{"compound": "ZnMgSiGeO6", "space_group": "R3", "system": "+1% uniaxial strain along [0001], other dimensions held", "method": "RPBE", "electron effective mass [m_e]": 0.32}
{"compound": "TaSi3C2Ge2", "space_group": "P3m1", "method": "WC", "remark": "doubtful: it includes the strain energy of another functional's geometry", "formation energy [eV/atom]": 0.2}
{"compound": "NiPtSi2", "space_group": "Pmn2_1", "method": "PBEsol", "density [g/cm³]": 9.571, "mean distance to the nearest neighbour [Å]": 2.345, "lattice constant a [Å]": 3.500, "lattice constant b [Å]": 5.339, "lattice constant c [Å]": 5.756, "mean distance from the Ni site to its 10 nearest neighbours [Å]": 2.568}
{"compound": "AlGa5N6", "space_group": "P3m1", "method": "PW91", "theoretical smallest direct gap [eV]": 1.782}
{"compound": "Pt2CoFe", "space_group": "Cmmm", "system": "+4.5% shear strain between [001] and [010]", "method": "r²SCAN", "mean distance to the nearest neighbour [Å]": 2.621, "shortest distance from Fe to its first shell of neighbours [Å]": 2.627, "longest distance from Fe to its first shell of neighbours [Å]": 2.743}
{"compound": "Ni3PtGeSi3", "space_group": "Pm", "system": "+1.6% biaxial strain in the (001) plane, other dimensions held", "method": "r²SCAN", "density of states within about 0.2 eV of the Fermi level [states/eV per atom]": 0.306}
{"compound": "SnTiSe4", "space_group": "P3m1", "system": "+2.25% uniaxial strain along [0001], other dimensions held", "method": "LDA", "energy relative to the unstrained cell [meV/atom]": 0.581, "uniaxial stress, positive in tension [GPa]": 0.650}
{"compound": "Au2AsPO8", "space_group": "C2", "system": "+0.5% biaxial strain in the (001) plane", "method": "PBE", "volume [Å³/atom]": 16}
{"compound": "MgB2TiO6", "space_group": "R-3", "method": "PBEsol", "volume [Å³/atom]": 9}
{"compound": "PtK2C2", "space_group": "P-3m1", "method": "r²SCAN+rVV10", "volume [Å³/atom]": 23}
{"compound": "Sr2RhO2S2", "space_group": "Imm2", "system": "-1.5% uniaxial strain along [001]", "method": "PBE", "lattice constant a [Å]": 4.033, "lattice constant b [Å]": 4.566, "lattice constant c [Å]": 14.11, "density [g/cm³]": 4.785, "mean distance to the nearest neighbour [Å]": 2.279, "shortest distance from S to its first shell of neighbours [Å]": 2.356}
{"compound": "vacancy-ordered double perovskite Cs2TeCl6", "system": "+2% biaxial strain in the (001) plane", "method": "PBEsol", "electron effective mass [m_e]": 0.64}
{"compound": "Ru3LuB2", "space_group": "P6/mmm", "system": "-1.5% biaxial strain in the (0001) plane", "method": "r²SCAN", "volume [Å³/atom]": 13, "experiment": "unstrained Ru3LuB2 (P6/mmm): volume 12.88 Å³/atom (diffraction)"}
{"compound": "Ni2Co5Fe7", "space_group": "P2/m", "method": "MACE-MPA-0 (machine-learned potential)", "volume [Å³/atom]": 12}
{"compound": "NbCrO4", "space_group": "I-4m2", "method": "HSEsol", "theoretical band gap [eV]": 1.9, "experiment": "NbCrO4 (alloy, P42/mnm): band gap 2.39 eV (UV-vis diffuse reflectance)"}
{"compound": "GeSi2", "space_group": "P-3m1", "system": "-2% biaxial strain in the (0001) plane", "method": "Tersoff (force field)", "remark": "without LO-TO splitting", "highest zone-center phonon [cm-1]": 535}
{"compound": "Ru3TaTi2", "space_group": "Cmmm", "system": "+0.75% shear strain between [001] and [100]", "method": "optB88-vdW", "remark": "doubtful", "density of states within about 0.4 eV of the Fermi level [states/eV per atom]": 0.598}
{"compound": "AlIr", "space_group": "P6_3/mmc", "method": "r²SCAN", "theoretical band gap [eV]": 0.0}
{"compound": "In3Ag7", "space_group": "P3m1", "system": "-1.5% biaxial strain in the (0001) plane", "method": "r²SCAN+rVV10", "density of states within about 0.2 eV of the Fermi level [states/eV per atom]": 0.307}
{"compound": "wurtzite MgO", "space_group": "P63mc", "method": "PBEsol", "lattice constant a [Å]": 3.301, "lattice constant c [Å]": 5.016, "density [g/cm³]": 2.828, "mean distance to the nearest neighbour [Å]": 1.974, "experiment": "MgO (magnesia, Fm-3m): density 3.58 g/cm³"}
{"compound": "GaInPSb", "space_group": "Pmm2", "system": "+1.6% biaxial strain in the (010) plane, other dimensions held", "method": "PBEsol", "mean distance to the nearest neighbour [Å]": 2.547, "shortest distance from Sb to its first shell of neighbours [Å]": 2.639, "longest distance from Sb to its first shell of neighbours [Å]": 2.791}
{"compound": "AlInCu2Te4", "space_group": "I-4", "system": "+1.2% uniaxial strain along [110]", "method": "PET-OMAD-S (machine-learned potential)", "volume [Å³/atom]": 28}
{"compound": "cubic NaTaO3", "space_group": "Pm-3m", "system": "at 16 GPa", "method": "HSE06@PBE", "theoretical smallest direct gap [eV]": 4.992, "experiment": "NaTaO3 (perovskite, Pnma) at ambient pressure: band gap 4.0 eV (powder, solid-state synthesis at 850 °C)"}
{"compound": "Mo2W2S7Se", "space_group": "Pm", "system": "-3% uniaxial strain along [010], other dimensions held", "method": "HSE06@PBE", "theoretical smallest direct gap [eV]": 1.709}